DFT results

1. ZnGeN2 (space group #166): HSE06+D3(BJ) calculated bandgap energy 2.06 eV [measured: ZnGeN2 (Pna21): band gap 3.4 eV (vapor-liquid-solid grown, photoluminescence)]
2. orthorhombic GeS (space group #62), ultrathin sheet, number of layers: 2: LDA+SOC calculated bandgap energy 1.34 eV [measured: GeS (Pnma): band gap 1.6 eV (nanostructure, 60 layers, absorption edge)]
3. K2PtC2 (space group #164), (11-20) surface, 7.6 Å slab: HSE06@PBE calculated bandgap energy 1.20 eV
4. antiperovskite Y3TlC (space group Pm-3m): r2SCAN calculated bandgap energy 0.00 eV
5. LaYO3 (space group P21/m), (010) surface, 5.6 Å film: r2SCAN calculated bandgap energy 2.97 eV
6. CsRb, slab cut parallel to the (010) plane, film thickness ~13 Å, plane indexed on the ordered lattice, Ba replacing the outermost Cs atoms: PW91 calculated bandgap energy 0.00 eV
7. Na2Au2TeSe (space group #38), (010) surface, 7.0 Å slab: PBE calculated bandgap energy 1.41 eV
8. GaAl2 (space group C2/m), (100) surface, 21.1 Å film: PBEsol calculated bandgap energy 0.00 eV
9. Ni2InBi (space group Pmn21), (100) surface, 4.0 Å film: r2SCAN calculated bandgap energy 0.00 eV
10. 2H beta-GaSe, ultrathin sheet, 1L: PBE0@PBE calculated bandgap energy 3.59 eV [measured: GaSe (P63/mmc): band gap 3.0 eV (film, doped, 2 layers, 77 K, scanning tunnelling spectroscopy)]
11. HfTeSe (space group #156): HSE06 calculated bandgap energy 0.00 eV
12. TaW3 (space group #166), (0001) surface, 5.6 Å slab: LDA calculated bandgap energy 0.00 eV
13. MgZnSe2 (space group #156), (11-20) surface, 8.3 Å slab: HSE06@PBE calculated bandgap energy 3.19 eV
14. In3GaSb4 (space group Amm2): r²SCAN+D3(BJ) calculated bandgap energy 0.00 eV
15. Na2BiSbO4 (space group #5): HSE06 calculated bandgap energy 2.03 eV
16. Nb2Mo3 (space group #12): r2SCAN calculated bandgap energy 0.00 eV